Computed values

AMSET without the carriers' screening of phonons (r2SCAN's bands fitted to HSE06's, with spin-orbit coupling) predicts that Sc4SeS5 in C2/m has a relative contribution of polar optical phonons to electron scattering in the pure crystal at 600 K of 89 %, a best-to-worst-axis S²σ ratio at 600 K from AMSET, at the electron concentration that maximizes the best-axis S²σ of 1000, an n-type PF_max at 600 K (AMSET, best axis) of 8.1 μW/(cm K²), a σ (AMSET, ne = 10¹⁹ cm⁻³, T = 600 K) of 25 S/cm and an electron drift mobility μ computed using AMSET at a carrier density of 10¹⁹ cm⁻³ and 600 K of 15 cm2/V·s.
r2SCAN meta-GGA gives AgCuGa2O4 in P-6m2 a crystal density of 6.78 g/cm^3, a formation energy with respect to competing phases of 29 meV/atom and a cohesive energy (E_coh) of 4.41 eV/atom.
r2SCAN meta-GGA gives Ti2AgC in P63/mmc a modulus of elasticity in shear of 64 GPa and a tensile modulus of 166 GPa.
In experiments on HfSiO4 (I41/amd), the static permittivity is 9.71 (powder, LCR meter at 1 MHz). r2SCAN meta-GGA gives HfSiO4 in I41/amd an εs of 12.